Calculated properties

## Ti$_2$ZrPb$_3$O$_9$ in Pm
PBEsol results
remark: doubtful
harmonic mean of the directional hole effective masses: 0.516 m_e

## InSc$_6$N$_7$ in R$\bar{3}$m
optB86b-vdW results
theoretical direct band gap: 1.174 eV

## hcp Cu in P63/mmc
PW91 results
electronic DOS in a window of about ±0.2 eV centered on the Fermi energy: 0.318 states/eV per atom
average Fermi velocity: 9.821 10⁵ m/s

## ordered Cd$_{0.5}$Zn$_{0.5}$S$_{0.375}$Te$_{0.625}$ in P3m1
PBEsol results
enthalpy of formation: -0.43 eV/atom

## WZrTe$_8$ in P422
PBEsol results
enthalpy of formation: -0.30 eV/atom

## ordered Si$_{0.5}$Ge$_{0.5}$ in P3m1, under uniaxial strain of +1.2% in the [11$\bar{2}$0] direction
PBE0 results
theoretical direct band gap: 1.704 eV

## ordered Mg$_{0.5}$Cd$_{0.5}$SO$_4$ in Amm2
SevenNet-l3i5 (machine-learned potential) results
frequency of the lowest Γ-point optical mode (negative values denote imaginary frequencies): 47.63 cm^-1

## rutile-type SiO$_2$, under uniaxial strain of -1.5% in the [100] direction
GW (G₀W₀@PBE) results
theoretical bandgap: 8.00 eV
experiment: unstrained SiO2 (P42/mnm): optical gap 8.75 eV (single crystal, 290 K, optical absorption threshold)

## SnGeSi2O8 in Immm, -2% uniaxial strain along [100]
LAK results
cell volume per atom: 9.3 Å³/atom

## MgZnO2 in P3m1, -1% biaxial strain in the (0001) plane
PW91 results
CBM effective mass: 0.26 m_e

## TiSiN$_2$O in Cc
r2SCAN results
remark: doubtful: it includes the strain energy of another functional's geometry
enthalpy of formation: -1.92 eV/atom

## La$_2$O$_3$ in P$\bar{3}$m1, (10$\bar{1}$0) in-plane biaxial strain of -2.4%
PET-MAD-S 1.6 (machine-learned potential) results
elastic strain energy: 6.525 meV/atom
mean biaxial stress (tension positive): -2.872 GPa

## BaSrHf2O6 in P4/mmm
HSE06 results
theoretical direct band gap: 5.497 eV

## ordered Ta$_{0.5}$Nb$_{0.5}$P in Imm2, under uniaxial strain of +1.5% in the [010] direction
PBE results
longest P–X distance (X = first-shell neighbor): 2.553 Å
avg. transverse strain ε$_T$: -0.483 %

## Ga4AlAs5 in I-4
PET-MAD-S 1.6+D3(BJ) (machine-learned potential) results
Voigt–Reuss–Hill shear modulus: 40.92 GPa
modulus of elasticity (Hill average): 102.3 GPa
Poisson's ratio (Voigt–Reuss–Hill average): 0.250
empirical Vickers hardness estimate: 6.178 GPa
longitudinal wave velocity of the polycrystalline aggregate: 4.940 km s⁻¹
v$_t$ (polycrystal): 2.852 km s⁻¹

## Pt10HgPbSi2 in Pmmm, -1% biaxial strain in the (100) plane
PET-OMat-S (machine-learned potential) results
cell volume per atom: 16.5 Å³/atom